DFT results

Formula  Symmetry  observed  Functional  Remark  Formation energy [eV/atom]
nickelphosphide (Ni₃P)  -  formation enthalpy -210 kJ/mol, or -0.54 eV/atom (298 K, thermochemical tables)  MS2  -  -0.34
ZrS₃  P2₁/m, no. 11  formation enthalpy -619.8 kJ/mol (powder, assessed value from Chemical Thermodynamics of Zirconium)  rev-vdW-DF2  -  -1.33
SrMn₂As₂  P3̄m1, no. 164  -  BEEF-vdW  -  -0.66
CdTe  -  formation enthalpy -102 kJ/mol (298 K)  revPBE  -  -0.51
dolomite (CaMg(CO₃)₂)  -  formation enthalpy -2324.5 kJ/mol, or -2.4092 eV/atom (dolomite, 298 K)  B3LYP  -  -2.33
GdCd4O(BO3)3  Cm  -  rVV10  -  -2.16
Tl₂Hg₃Se₄  C2/c, no. 15  -  HSE06, corrected for spin-orbit coupling  -  -0.33
Ruddlesden-Popper Sr₂TiO₄  -  formation enthalpy -2288 kJ/mol (298 K, Kubaschewski's thermochemical tables)  GGA-PBE  -  -3.05
Rb2In2(Te4O10)(TeO3)2  P-1  -  r²SCAN, corrected for spin-orbit coupling  -  -1.38
Li3Al2  R-3m  -  BEEF-vdW  -  -0.18
La₃LuSe₆  Pnnm, no. 58  -  HSE06  -  -2.24
A15 Nb₃Al  -  formation enthalpy -77 kJ/mol (powder, 298 K, Knudsen effusion vapour pressure)  LAK  -  -0.26
1T-PtS₂  P3̄m1, no. 164  formation enthalpy -108.8 kJ/mol  HSE06  it relaxed far from the starting structure  -0.45
PbTaSe₂  P6̄m2, no. 187  -  r²SCAN+rVV10, corrected for spin-orbit coupling  -  -0.76
CuFeS₂  I4̄2d, no. 122  formation enthalpy -190.4 kJ/mol, or -0.4933 eV/atom (tetragonal, 298 K)  revTPSS  -  -0.23
CuAl₂O₄ spinel  -  formation enthalpy -2.701 eV/atom (powder, DSC of the reaction with CO)  RPBE  -  -2.06
Al2W3O12  Pbcn  -  LAK  -  -2.68
SrCu2O2  I41/amd  -  GGA-PBE  -  -1.37
Ba₂YInTe₅  Cmc2₁, no. 36  -  r²SCAN+D3  -  -1.58
LuNiC₂  Amm2, no. 38  -  B3LYP  -  -0.35
ZnO  -  formation enthalpy -348.3 kJ/mol (zincite, 298 K)  PBE+D3  -  -1.43
A15 Nb₃Au  -  -  revPBE  -  -0.10
RbBiGeS₄  P2₁/c, no. 14  -  GGA-PBEsol  -  -0.67
RbCuZrSe₃  Cmcm, no. 63  -  revTPSS  -  -1.17
cubic BaZrO3  Pm-3m  formation enthalpy -1779.5 kJ/mol (298 K)  PET-MAD (a learned potential that was trained on r²SCAN), at its own relaxed structure and not DFT's  -  -3.61
Fe₂As  P4/nmm, no. 129  -  r²SCAN+rVV10  -  -0.04
NaAsSe₂  Pbca, no. 61  -  AM05  -  -0.52
CuMnO₂  C2/m, no. 12  -  r²SCAN  -  -1.52
AuTeI  P2₁/c, no. 14  -  optB86b-vdW  -  -0.09
Mg10Si3O14(OH)4  Pnn2  Mg10Si3O14(OH)4 (superhydrous B, Pnnm): formation enthalpy -9328 kJ/mol (298 K, drop-solution calorimetry)  BLYP  -  -2.57
Zn3As2  P42/nmc  formation enthalpy -136 kJ/mol, or -0.282 eV/atom  B3LYP  -  -0.28
CrC₆O₆  Pnma, no. 62  -  GGA-PBEsol  -  -0.74